First-principles data

Formula & Space group & System & Method & Remark & Result & measured \\
\hline
Ba & Im-3m & - & PBEsol & - & density of states N(E) averaged over approximately E$_F$ ± 0.4 eV 1.392 states/eV per atom & - \\
BiSeI (bismuth selenoiodide) & Pnma & (010) facet, film 6.3 angstroms in thickness & PBE & - & mean distance to the closest neighbouring atom 2.817 Å; distance between the top and bottom atomic planes of the slab 4.251 Å; minimum nearest-neighbour distance 2.546 Å & - \\
beta-silicon nitride & P6$_3$/m & (0001) facet, film 4.4 angstroms in thickness & PBE & - & calculated VBM–CBM gap 1.20 eV & bulk Si3N4 (amorphous): band gap 5.0 eV (stoichiometric) \\
Al$_2$In$_2$S$_5$O & C2 & - & r2SCAN+D3(BJ) & - & ΔE$_f$ -1.21 eV/atom & - \\
PdAs2 & I4/mmm & neutral As vacancy, 27-atom cell, As-rich & TPSS & doubtful: it includes the strain energy of another functional's geometry & defect formation energy -0.25 eV & - \\
Ni3Sn & P63/mmc & Pb substituting for Sn, 1 in 6 & PET-MAD-S 1.6 (machine-learned potential) & - & ΔE$_{sub}$ 1.29 eV & - \\
hexagonal gallium(II) sulfide & - & sheet, 1 layer thick & optB86b-vdW & - & conduction band minimum below the vacuum level 3.91 eV & - \\
MgO (magnesia) & - & (001) facet, film 10.5 angstroms in thickness & LDA & - & ionisation energy 5.37 eV & MgO (Fm-3m): ionisation energy 9.1 eV (UPS) \\
GaAs (gallium(III) arsenide) & - & (110) facet, film 8.2 angstroms in thickness & WC & - & conduction band minimum below the vacuum level 3.85 eV & electron affinity 4.07 eV (single crystal, (110) face, photoelectric threshold minus gap) \\
ordered Al$_{0.875}$Ga$_{0.125}$P$_{0.25}$As$_{0.75}$ & Imm2 & - & PET-OMAD-S (machine-learned potential) & - & Hill shear modulus 37.23 GPa; Young's modulus E in the Hill approximation 94.90 GPa; maximum phonon frequency at Γ (simulation cell) 396.2 cm⁻¹; enthalpy of mixing ΔH$_{mix}$ from the Amm2 end members Ga$_4$PAs$_3$ and Al$_4$PAs$_3$ 3.612 meV atom⁻¹ & - \\
ordered HgS$_{0.5}$Se$_{0.25}$Te$_{0.25}$ & Cm & (010) facet, film 6.5 angstroms in thickness & LDA & - & conduction band minimum below the vacuum level 4.23 eV & - \\
wurtzite cadmium selenide & - & (10$\bar{1}$0) facet, film 14.9 angstroms in thickness & r²SCAN & doubtful: it includes the strain energy of another functional's geometry & γ$_{surf}$ 0.33 J m-2 & - \\
Bi4Se3S2Te & Cm & - & PBE+D3 & - & ΔE$_f$ -0.35 eV/atom & - \\
ordered AlP$_{0.5}$As$_{0.5}$ & Pm & - & PBEsol & - & hole conductivity effective mass (directional harmonic mean) 0.286 m₀ & - \\
ordered Sn$_{0.25}$Si$_{0.75}$C & R3m & (11$\bar{2}$0) facet, film 4.8 angstroms in thickness & PET-OMAD-S (machine-learned potential) & - & γ$_{surf}$ 2.35 J m-2 & - \\
ordered Ga$_{0.6}$Al$_{0.4}$As$_{0.4}$P$_{0.6}$ & Cm & - & GFN1-xTB (tight binding) & - & cell volume per atom 22.3 Å³/atom & - \\
Cd$_2$Pb$_3$Se$_5$ & C2/m & (010) facet, film 9.0 angstroms in thickness & r²SCAN & - & conduction band minimum below the vacuum level 3.58 eV & - \\
AuCl (gold monochloride) & I4$_1$/amd & - & PBE+D3(BJ) & - & calculated VBM–CBM gap 1.53 eV & - \\
AlMoTi$_2$ & Fm$\bar{3}$m & neutral antisite Al on the Mo sublattice (Al$_{\mathrm{Mo}}$), 32-atom supercell, referenced to the pure elements & MACE-MPA-0 (machine-learned potential) & - & defect formation energy -0.29 eV & - \\
ordered Mg$_{0.75}$Zn$_{0.25}$O & Pm$\bar{3}$m & neutral antisite Mg on the Zn sublattice (Mg$_{\mathrm{Zn}}$), supercell of 32 atoms & PBEsol & - & calculated widest DOS gap near the Fermi level E$_F$ 2.583 eV; calculated occupied-unoccupied gap 2.583 eV & - \\
TiBrCl & P4/nmm & neutral Ti-site vacancy (V$_{\mathrm{Ti}}$), supercell of 24 atoms & LDA & - & total magnetic moment per cell 12 Bohr magnetons; largest atomic spin magnetic moment 1.324 Bohr magnetons & - \\
CdCl2 & R-3m & - & PET-OMat-S+D3(BJ) (machine-learned potential) & - & cell volume per atom 25.2 Å³/atom & volume 24.94 Å³/atom (diffraction) \\
Nb$_2$Zr & Fmmm & (010) facet, film 4.9 angstroms in thickness & revPBE & doubtful & D(E$_F$) 1.743 states/eV per atom & - \\
Ga4AlP4As & Cm & - & r²SCAN & - & lattice constant a 12.89 Å; lattice constant b 3.887 Å; cell length c 9.518 Å; ρ 4.039 g/cm^3; mean distance to the closest neighbouring atom 2.368 Å; interaxial angle β in the conventional cell 119.5 degrees & - \\
ordered K$_{0.5}$Li$_{0.5}$AuS & Amm2 & (010) facet, film 14.7 angstroms in thickness & HSE06@PBE & doubtful: the cells may differ in a second way, such as a distortion that only some of them made, so their differences needn't come from the stated change & conduction band minimum below the vacuum level 2.85 eV & - \\
moganite (silicon dioxide) & C2/c & (001) facet, film 13.7 angstroms in thickness & PBEsol & - & ionisation energy 6.76 eV & SiO2 (amorphous): ionisation energy 9.4 eV \\
SnMn$_3$ & P6$_3$/mmc & (0001) facet, film 8.6 angstroms in thickness & optB86b-vdW & - & density of states N(E) averaged over approximately E$_F$ ± 0.2 eV 1.127 states/eV per atom; degree of spin polarisation around E$_F$ -10.71 %; largest atomic spin magnetic moment 2.843 Bohr magnetons & - \\
Si$_2$CGe & R3m & - & PBE & - & ΔE$_f$ 0.38 eV/atom & - \\
ordered Sn$_{0.5}$Ge$_{0.5}$O & P4/nmm & neutral Cu in an interstitial position (Cu$_{\mathrm{i}}$), 32-atom supercell, referenced to the pure elements & r2SCAN+rVV10 & - & defect formation energy 2.66 eV & - \\
Ge$_2$SbAuTe$_5$ & P3m1 & - & PBEsol & - & ΔE$_f$ -0.07 eV/atom & - \\
TiGe2O6 & C2 & (001) surface, 5.8 Å film & r²SCAN & - & conduction band minimum below the vacuum level 4.77 eV & - \\
Cu2AlGaS4 & I-4 & - & PBEsol & - & calculated VBM–CBM gap 1.04 eV & - \\